hexagonal diamond Si (P63/mmc)
functional: WC
volume per atom: 20 Å³/atom
experimental value: Si (Fd-3m): volume = 20.02 Å³/atom (298 K, diffraction)